formula; space group; system; experimental value; theory; remark; average volume per atom [A^3/atom]
orthorhombic Hf2 Si1 Zn3; No. 69; -; -; HSE06; -; 16.4
In3Se2S; Immm; -; -; MACE-MPA-0 (machine-learned potential); -; 25.3
tetragonal Ge2 Mn1; No. 139; -; -; PBEsol; -; 13.4
tetragonal Pt5 Sb1 Sn1; No. 123; -; -; SevenNet-0 (machine-learned potential); -; 18.0
orthorhombic S3 W1; No. 60; -; -; r²SCAN+D3(BJ); -; 23.9
orthorhombic S3 Se1 Zr2; No. 42; under 4 GPa; -; r²SCAN+D3(BJ); -; 18.0
tetragonal In5 P4 Sb1; No. 119; uniaxial strain ε = -1.5% along [001]; -; PBEsol; -; 27.0
rhombohedral Se; R-3; at 1.5 GPa; Se (R-3) at ambient pressure: volume = 27.51 Å³/atom (diffraction); r²SCAN+D3(BJ); -; 25.1
orthorhombic Lu2 N1 O1; No. 74; -; -; r²SCAN; -; 13.0
monoclinic Be4 Cd1 S1 Te6 Zn2; No. 8; -; -; r²SCAN; -; 24.5
rhombohedral Ca1 P1 Te1 Y1; No. 160; -; -; SevenNet-0 (machine-learned potential); -; 27.6
ScGaInYN4; Pm; -; -; PET-OMat-S (machine-learned potential); -; 15.1
RuFeO3; R3c; -; -; CHGNet 0.3.0 (machine-learned potential); doubtful: it relaxed to a cell whose proportions differ from the given one's by over 8%; 10.8
tetragonal C1 O2; No. 136; -; C1 O2 (Pa-3): volume = 14.82 Å³/atom (150 K, diffraction); HSE06+D3(BJ); -; 14.8
Ta3AsS6; P21/m; -; -; rev-vdW-DF2; -; 18.6
infinite-layer YNiO2; No. 123; -; -; PBEsol; -; 11.2